Q: What does PBEsol give for ZnSiO3 (Pnma)?
A: The theoretical lowest direct bandgap is 3.726 eV.

Task: estimate the PBEsol result for SrAl4O7 (C2/c) (-3.6% uniaxial deformation along [100]).
Answer: maximum first-shell O–neighbour separation r_max 1.811 Å and avg. transverse strain εT 1.001 %

Task: estimate the PBEsol result for ordered Rb0.5Na0.5F (R-3m).
Answer: density ρ 3.603 g/cm^3, average nearest-neighbor distance 2.498 Å, lattice parameter a 3.593 Å, lattice constant c 18.11 Å and ⟨d⟩ from the Rb site to its 6 NNs 2.726 Å

Q: What does PBE give for Zr3W3Al2C4 (P-3m1)?
A: The D(E) averaged from about 0.4 eV below to about 0.4 eV above EF is 0.386 states/eV per atom.

Task: estimate the PBE result for Mn2IrCu (Pmmm) (+1.2% uniaxial strain along [100]).
Answer: net magnetization 0.00 Bohr magnetons per atom

Task: estimate the rev-vdW-DF2 result for PbSi3C2Ge2 (P3m1).
Answer: cell volume per atom 16.8 Å^3/atom

Q: What does PBEsol give for TaW (Cmmm) (+2.4% (001) biaxial strain, out-of-plane dimension fixed)?
A: The frequency of the lowest Γ-point optical mode (negative values denote imaginary frequencies) is 138.5 1/cm.

Task: estimate the WC result for NaCl-type CsF (at 4 gigapascals).
Answer: hole effective mass mh* harmonically averaged over directions 1.570 m_e

In the lab, NiO (phase not stated) shows a band gap of 4.0 eV (bulk, approximate value).
Task: estimate the optB88-vdW result for NiO (P4/nmm).
Answer: theoretical energy gap 0.00 eV

Task: estimate the HSE06@PBE result for SiGeN2O (P21).
Answer: theoretical lowest direct bandgap 5.482 eV

Q: What does MACE-MPA-0 (machine-learned potential) give for NaLaZr2O6 (Amm2)?
A: The cell volume per atom is 14.6 Å^3/atom.

Q: What does PET-MAD-S 1.6 (machine-learned potential) give for ZrTaTi2Si4 (Pmm2)?
A: The frequency of the lowest Γ-point optical mode (negative values denote imaginary frequencies) is -53.59 1/cm.

In the lab, SiC (P63mc) shows a band gap of 3.02 eV (6H, low temperature).
Task: estimate the GW (G0W0@PBE) result for moissanite-6H (SiC).
Answer: theoretical energy gap 2.87 eV

Q: What does PET-OMat-S (machine-learned potential) give for Hf2CN (Fd-3m)?
A: The energy relative to the ordered R-3m structure is 0.103 meV per atom.

Measurements on Co (Fm-3m) find a Debye temperature of 410 K (cubic). Measurements on Co (P63/mmc) find a longitudinal speed of sound of 5.73 km/s (polycrystal) and a transverse speed of sound of 3000 m/s.
Task: estimate the MEAM (force field) result for Co (Fm-3m).
Answer: longitudinal sound speed in the polycrystalline material 5.946 km s⁻¹, polycrystalline shear wave velocity 3.162 km s⁻¹ and ΘD (elastic) 472.1 K

Task: estimate the PBEsol result for GeSc2S4 (I-4m2).
Answer: formation energy per atom -1.42 eV/atom